Calculations on a (0 1 0) slab of orthorhombic NiSi (nickel monosilicide) in Pmmn, orthorhombic (8.1 Å film) with PET-OMat-S (machine-learned potential) yield a surface formation energy of 1.67 J m-2.
Calculations on triclinic In$_8$PSb$_7$ in P1, triclinic with DFT-PBEsol yield a calculated energy gap between occupied and unoccupied states of 0.000 eV.
With PET-OMat-S (machine-learned potential), we obtain for monoclinic Ge$_3$Se$_2$SnTe$_2$ in Cm, monoclinic a lowest Γ-point phonon frequency excluding acoustic modes (imaginary reported as negative) of 48.88 1/cm.
With DFT-PBE, we obtain for neutral V$_{Ga}$ in orthorhombic InGaAlAs$_3$ (indium gallium aluminum arsenide) in Imm2, orthorhombic (30-atom cell) (remark: doubtful) a net spin magnetic moment per cell of 0.499 μ_B and a largest on-site spin moment of 0.054 μ_B.
With AM05, we obtain for orthorhombic GePd$_2$Si in Pmc2$_1$, orthorhombic a DOS within ~0.4 eV of E$_F$ of 0.295 states/eV per atom.
Calculations on a (11-20) slab of rhombohedral TlYS$_2$ (thallium yttrium sulfide) in R-3m, rhombohedral (7.9 Å film) with DFT-PBEsol yield a surface formation energy of 0.69 J m-2.
With DFT (LDA), we obtain for hexagonal Ag$_3$Ca$_3$P$_2$Sb in P-62m, hexagonal a V/N of 20.0 Å^3/atom.
Calculations on tetragonal Sc$_2$Ni$_2$In intermetallic in P4/mbm, tetragonal with DFT-PBEsol yield a V/N of 16.5 Å^3/atom.
Calculations on ScTaPt2Ga2 in Pmc21 with DFT-r2SCAN yield a cell length a of 4.066 angstrom, a lattice parameter b of 7.646 angstrom and a length of lattice vector c of 6.331 angstrom.
With PBE+D3(BJ), we obtain for neutral Se$_{Te}$ in trigonal S$_2$SeTeZr$_2$ in P3m1, trigonal (24-atom cell) an average displacement of first-nearest-neighbor atoms away from the defect site of -0.076 angstrom and a largest displacement of a host atom of 0.240 angstrom.
Calculations on a (0 1 0) slab of orthorhombic N$_2$Na$_3$O$_6$P in Imm2, orthorhombic (10.5 Å film) with HSE06@PBE yield an ionization energy of 6.51 eV.
Calculations on Zn$_{Au}$ in cubic LuAu$_2$In intermetallic in Fm-3m, cubic (1 in 16) with DFT-PBE yield a DOS within ~0.4 eV of E$_F$ of 0.358 states/eV per atom.
With PET-OMat-S (machine-learned potential), we obtain for neutral V$_{Ga}$ in monoclinic Sc$_3$Ga$_2$N$_5$ (scandium gallium nitride) in C2/m, monoclinic (30-atom cell, from the pure elements) an E$_{form}$ of 4.57 eV.
With DFT (LDA), we obtain for the (10-10) surface of ZrS in P63/mmc (11.6 Å film) (remark: doubtful: it includes the strain energy of another functional's geometry) a surface formation energy of 1.50 J m-2.
With DFT-PBE, we obtain for a vanadium atom occupying a titanium lattice site (site 3 of 3) in monoclinic ZrTi$_3$Si$_4$ (zirconium titanium silicide) in Pm, monoclinic (16.7% V) a cell length a of 5.076 angstrom, a lattice parameter b of 3.681 angstrom, a length of lattice vector c of 6.629 angstrom, a mean dopant–neighbour distance over the 7 closest atoms of 2.661 angstrom and a relative change in volume per atom of -1.313 %.
Calculations on neutral V$_{Al}$ in tetragonal RuAl$_2$ intermetallic in I4/mmm, tetragonal (27-atom cell) with mBJ yield a calculated energy gap between occupied and unoccupied states of 0.000 eV.
With DFT-PBEsol, we obtain for a (0 0 1) slab of rock salt zirconium(IV) carbide in Fm-3m, cubic (14.0 Å film) a calculated band gap of 0.00 eV.
With DFT-r2SCAN, we obtain for Al substituting for Cu in Ni2Cu2N in P4/mmm (12.5% Al) (remark: doubtful) a DOS within ~0.4 eV of E$_F$ of 0.465 states/eV per atom.
With DFT-r2SCAN, we obtain for tetragonal B$_2$C$_2$Pb in I4/mcm, tetragonal (remark: doubtful: it includes the strain energy of another functional's geometry) an E$_f$ of 0.30 eV per atom.
With GFN1-xTB (tight binding), we obtain for trigonal Ge$_6$SiSn$_5$ in P3m1, trigonal a G$_H$ of 19.69 GPa, a modulus of elasticity (Hill average) of 53.35 GPa, a C$_{11}$ of 82.97 GPa, a C$_{12}$ of 48.91 GPa, a C$_{13}$ of 41.19 GPa and a C$_{33}$ of 128.6 GPa.
With AM05, we obtain for orthorhombic HfWCo$_2$Si$_2$ (hafnium tungsten cobalt silicide) in Pmc2$_1$, orthorhombic (remark: doubtful: it includes the strain energy of another functional's geometry) an E$_f$ of -0.74 eV per atom.
Calculations on a (1 1 0) slab of gallite (copper thiogallate) (7.6 Å film) with DFT (LDA) (remark: doubtful: it includes the strain energy of another functional's geometry) yield a surface formation energy of 0.76 J m-2.
With DFT-r2SCAN, we obtain for delta-gallium sesquioxide a cell length a of 9.264 angstrom. In the lab, Ga2O3 (Ia-3) shows a = 9.255 Å (film, X-ray diffraction).
With DFT-PBEsol, we obtain for Cl$_{O}$ in cubic strontium titanium trioxide in Pm-3m, cubic (1 in 24) (remark: doubtful) an energy of substitution of 3.86 eV.